DFT results

cadmium manganese telluride (CdMnTe<sub>2</sub>) (space group Pmmm, #47), under +1.2% shear between [010] and [100] by CHGNet 0.3.0 (machine-learned potential) => strain-induced change in total energy 0.123 meV per atom, shear stress 0.118 GPa
gold germanide (Au<sub>3</sub>Ge) (space group Fm-3m, #225), at 15 gigapascals by WC => density of states N(E) averaged over approximately E<sub>F</sub> ± 0.2 eV 0.163 states/eV per atom, average electron speed at the Fermi level 12.88 10⁵ m/s
alpha-molybdenum(IV) telluride, (0001) biaxial strain, ε = -2% by DFT-LDA => strain-induced change in total energy 10.67 meV per atom, average in-plane stress (tensile positive) -3.563 GPa
Hf<sub>2</sub>Rh intermetallic (space group I4/mcm, #140), (100) biaxial strain, ε = +1% by DFT (PBEsol) => V/N 19.1 Å3/atom
SrPbZr2O6 (space group Pmm2) by DFT (PBE) => a-axis lattice constant 4.147 Å, lattice constant b 8.328 Å, c lattice constant 4.264 Å, theoretical density 6.465 g/cm³, average distance from each atom to its closest neighbor 2.155 Å, shortest O nearest-neighbour distance 1.988 Å
yttrium scandium indium nitride (YSc<sub>2</sub>In<sub>2</sub>N<sub>5</sub>) (space group R3m, #160) by DFT (PBE) => m<sub>e</sub>* 0.36 m_0
boron nitride (space group Fmm2, #42), -1.2% uniaxial deformation along [100] by rev-vdW-DF2 => m<sub>e</sub>* 0.47 m_0
scandium aluminum phosphide (Sc<sub>2</sub>AlP<sub>3</sub>) (space group P-6m2, #187) by DFT-LDA => density of states N(E) averaged over approximately E<sub>F</sub> ± 0.2 eV 0.194 states/eV per atom
spinel LiV<sub>2</sub>O<sub>4</sub> by DFT (PBEsol) => a-axis lattice constant 8.148 Å, theoretical density 4.244 g/cm³, average distance from each atom to its closest neighbor 1.918 Å; vs experiment: a = 8.24 Å (cubic spinel, diffraction)
SnSi4Ge5 (space group I-4m2) by SCAN => calculated energy gap 0.42 eV
Mg4SiGe (space group P4/mmm), -3% uniaxial strain along [100] by PET-MAD-S 1.6+D3(BJ) (machine-learned potential) (remark: without LO-TO splitting) => ω<sub>max</sub>(Γ) 352 cm-1
strontium zirconium manganese oxide (Sr<sub>4</sub>ZrMn<sub>3</sub>O<sub>12</sub>) (space group Cmmm, #65) by PBE+U => a-axis lattice constant 7.915 Å, lattice constant b 15.66 Å, c lattice constant 4.028 Å
ruthenium molybdenum silicide (RuMoSi<sub>4</sub>) (space group P4/mmm, #123) by DFT (PBEsol) => theoretical density 5.771 g/cm³, average distance from each atom to its closest neighbor 2.474 Å, a-axis lattice constant 3.528 Å, c lattice constant 7.152 Å, ⟨d⟩ from the Mo site to its 8 NNs 2.570 Å
indium gallium nitride (InGa<sub>4</sub>N<sub>5</sub>) (space group R3m, #160), under +3% shear between [11-20] and [1-100] by GFN1-xTB (tight binding) => strain-induced change in total energy 1.958 meV per atom, shear stress 1.533 GPa
CuSn<sub>4</sub> intermetallic (space group Ccce, #68), (010) biaxial strain, ε = +1.5% by DFT (PBEsol) (remark: doubtful) => density of states N(E) averaged over approximately E<sub>F</sub> ± 0.2 eV 0.470 states/eV per atom, strain-induced change in total energy 4.104 meV per atom
Ge<sub>2</sub>N<sub>2</sub>O (space group Cmc2<sub>1</sub>, #36), +1.5% equibiaxial strain in (001), other strain components zero by PW91 (remark: doubtful) => direction-averaged hole mass m<sub>h</sub> (harmonic mean) 1.562 m_0
scandium indium gallium oxide (Sc<sub>2</sub>InGaO<sub>6</sub>) (space group R3, #146), +1.2% uniaxial deformation along [11-20] by MACE-MPA-0 (machine-learned potential) => V/N 11.8 Å3/atom
sodium lithium oxide (NaLi<sub>7</sub>O<sub>4</sub>) (space group P-43m, #215) by DFT (PBE) => a-axis lattice constant 4.782 Å, theoretical density 2.058 g/cm³, average distance from each atom to its closest neighbor 2.039 Å, shortest Na nearest-neighbour distance 2.169 Å, maximum first-shell bond length around sodium 2.391 Å
silicon(IV) oxide (space group I4/mmm, #139), at 3 gigapascals by HSE06@PBE => calculated energy gap 7.18 eV; vs experiment: SiO2 (amorphous) at ambient pressure: band gap 8.9 eV (approximate)
Fe<sub>5</sub>Co<sub>2</sub> intermetallic (space group Fmmm, #69) by DFT (PBEsol) => net magnetic moment μ 2.22 μB/atom
Ni<sub>2</sub>CoPd intermetallic (space group P4/mmm, #123) by PET-OMat-S (machine-learned potential) => G<sub>H</sub> 83.03 GPa, E<sub>VRH</sub> 217.2 GPa, C<sub>11</sub> 333.5 GPa, C<sub>12</sub> 84.39 GPa, C<sub>13</sub> 152.4 GPa, C<sub>33</sub> 253.9 GPa
scandium indium aluminum oxide (ScIn<sub>2</sub>AlO<sub>6</sub>) (space group R3, #146) by DFT (PBE) => m<sub>e</sub>* 0.34 m_0
mercury zinc sulfide (HgZnS<sub>2</sub>) (space group R3m, #160) by Stillinger-Weber (force field) => V/N 22.3 Å3/atom
zinc-blende InP (space group F-43m) by AM05 => V/N 25.9 Å3/atom; vs experiment: volume 25.03 Å³/atom (diffraction)
cesium lithium vanadium sulfide (Cs<sub>2</sub>LiVS<sub>4</sub>) (space group Fddd, #70), +2.4% uniaxial deformation along [010] by MACE-MPA-0 (machine-learned potential) => V/N 33.4 Å3/atom; vs experiment: unstrained Cs2LiVS4 (Fddd): volume 29.98 Å³/atom (diffraction)
α-tungstia (space group P4/nmm, #129) by LAK => bulk elastic modulus 156 GPa; vs experiment: WO3 (P21/c): bulk modulus 27 GPa
SnSiGe<sub>2</sub> (space group R3m, #160), -1.6% uniaxial deformation along [0001] by PET-MAD-S 1.6 (machine-learned potential) => V/N 24.8 Å3/atom
fcc Ir (space group Fm-3m) by GFN1-xTB (tight binding) => V/N 15.2 Å3/atom; vs experiment: volume 14.15 Å³/atom (diffraction)
Hf2ZrGeS8 (space group Pmm2), at 4.5 GPa by DFT (PBEsol) => V/N 18.8 Å3/atom
Hf2PtNiSn2 (space group R3m) by DFT (PBE) => V/N 20.5 Å3/atom
Sr<sub>2</sub>PtSeO<sub>6</sub> (space group I4/m, #87) by DFT (PBE) => calculated energy gap 0.15 eV
sodium copper lanthanum chloride (Na<sub>2</sub>CuLaCl<sub>6</sub>) (space group Fm-3m, #225), at 2 gigapascals by PBE+D3 => calculated E<sub>g</sub> (direct) 1.498 eV